formula  space group  theory  result  experiment
YAgIn intermetallic  P6_3/mmc  DFT (r2SCAN)  electrons per atom (filled shells, In 5p) 2.6; band centre from the Fermi level (filled shells, In 5p) -2.10 eV  -
Ca4Zn3Al intermetallic  R-3m  DFT (r2SCAN)  electrons per atom (filled shells, Zn 3d) 10; band centre from the Fermi level (filled shells, Zn 3d) -7.18 eV; electrons per atom (filled shells, Al 3p) 3.4; band centre from the Fermi level (filled shells, Al 3p) -1.26 eV  -
BaZnGa intermetallic  Imm2  DFT (r2SCAN)  mean Bader basin volume (Ba) 28.0 Å³; mean Bader basin volume (Zn) 24.1 Å³; mean Bader basin volume (Ga) 26.8 Å³  -
Na8CmSi6O18  R-3m  DFT (r2SCAN)  net moment 6 μB per formula unit; magnetisation 0.17 T  -
SnRhNiLaSb  P4/nmm  DFT (r2SCAN)  quadrupole coupling size (Ni) 3.76 MHz; highest NQR line (Ni) 1.88 MHz; field gradient Vzz (Rh) -3.62 ×10²¹ V/m²; field gradient's asymmetry (Rh) 0.00; field gradient Vzz (Sn) -3.33 ×10²¹ V/m²; field gradient's asymmetry (Sn) 0.00  -
lanthanum cobalt silicide LaCo2Si  P6_3/mmc  DFT (r2SCAN)  quadrupole coupling size (Co) 75.3 MHz; highest NQR line (Co) 16.1 MHz; field gradient Vzz (Si) 4.36 ×10²¹ V/m²; field gradient's asymmetry (Si) 0.00  -
francium sodium sulfide FrNaS  P4/nmm  r2SCAN+rVV10  electrons per atom (filled shells, S 3p) 5.4; band centre from the valence band top (filled shells, S 3p) -0.56 eV  -
La8Ru2Ir3 intermetallic  C2/m  DFT (r2SCAN)  states at the Fermi level 0.53 per eV per atom  -
magnesium germanide Mg5Ge3  I4/mcm  DFT (r2SCAN)  reflectance (450 nm) 64 %; reflectance (550 nm) 56 %; reflectance (633 nm) 58 %; reflectance (650 nm) 57 %  -
Hf8C3N3S2  P-3m1  DFT (r2SCAN)  reflectance (450 nm) 47 %; reflectance (550 nm) 59 %; reflectance (633 nm) 63 %; reflectance (650 nm) 64 %  -
potassium protactinium sulfide K3PaS8  I-42m  r2SCAN+rVV10  nearest neighbours (S–S) 2.09 Å; nearest neighbours (Pa–S) 2.69 Å; nearest neighbours (K–S) 3.17 Å  -
La6Ge3I5  C2/m  r2SCAN+rVV10  volume 36.2 Å³/atom  volume = 35.78 Å³/atom (diffraction)
C15H14F2N2Si  P-1  r2SCAN+rVV10  theoretical least direct gap 1.99 eV  -
tungsten telluride WTe2  P-6m2  r2SCAN+rVV10  theoretical least direct gap slope with log volume -1.06 eV; hydrostatic bulk modulus 24.4 GPa  -
rubidium potassium palladium selenide RbKPdSe2  Imm2  r2SCAN+rVV10 shifted to the HSE06 gap  refractive index at 589 nm (along a) 3.24; refractive index at 589 nm (along b) 2.71; refractive index at 589 nm (along c) 2.07  -
Rb2Cr2GeSe6  C2/m  r2SCAN+rVV10 shifted to the HSE06 gap  theoretical onset above band gap 0.29 eV; onset of direct absorption at 10 per μm 1.80 eV; direct absorption at 589 nm 8.1 per μm; efficiency of an ideal solar cell 0.5 μm thick by direct absorption 23.7 %  -
NiRh6Pt  P4/mmm  DFT (r2SCAN)  nearest neighbours (Ni–Rh) 2.64 Å; nearest neighbours (Rh–Rh) 2.64 Å; nearest neighbours (Rh–Pt) 2.68 Å  -
copper aluminum germanide Cu15Al4Ge  P4/mmm  DFT (r2SCAN)  electrons per atom (filled shells, Cu 3d) 9.7; band centre from the Fermi level (filled shells, Cu 3d) -3.54 eV; electrons per atom (filled shells, Al 3p) 2.7; band centre from the Fermi level (filled shells, Al 3p) -4.15 eV; electrons per atom (filled shells, Ge 4s) 1.6; band centre from the Fermi level (filled shells, Ge 4s) -9.20 eV  -
LiY(CN2)2  Pbcn  r2SCAN + spin-orbit coupling  valence spin splitting 0.00 meV; valence spin splitting coefficient α 0.00 eV Å; conduction spin splitting 0.00 meV; conduction spin splitting coefficient α 0.00 eV Å  -
HfTiNbPt  P4mm  DFT (r2SCAN)  volume 17.6 Å³/atom  -
La3Al4 intermetallic  Immm  DFT (r2SCAN)  colour CIELAB (L*) 78; colour CIELAB (a*) -1; colour CIELAB (b*) 1; colour CIELAB (C*) 1  -
LuNaAs2O7  C2  DFT (r2SCAN)  electrons per atom (filled shells, Lu 5d) 1.2; band centre from the valence band top (filled shells, Lu 5d) -2.73 eV; electrons per atom (filled shells, Lu 4f) 14; band centre from the valence band top (filled shells, Lu 4f) -1.15 eV; electrons per atom (filled shells, As 4s) 0.5; band centre from the valence band top (filled shells, As 4s) -8.25 eV  -
Pb3Se2At2  C2/m  r2SCAN+rVV10  formation energy -0.59 eV/atom  -
C18H18Cl2O  P-1  r2SCAN+rVV10 shifted to the HSE06 gap  onset of direct absorption at 1 per μm 5.15 eV; theoretical onset above band gap 0.04 eV; onset of direct absorption at 10 per μm 5.34 eV; direct absorption at 589 nm 0.00 per μm; efficiency of an ideal solar cell 0.5 μm thick by direct absorption 0.0 %  -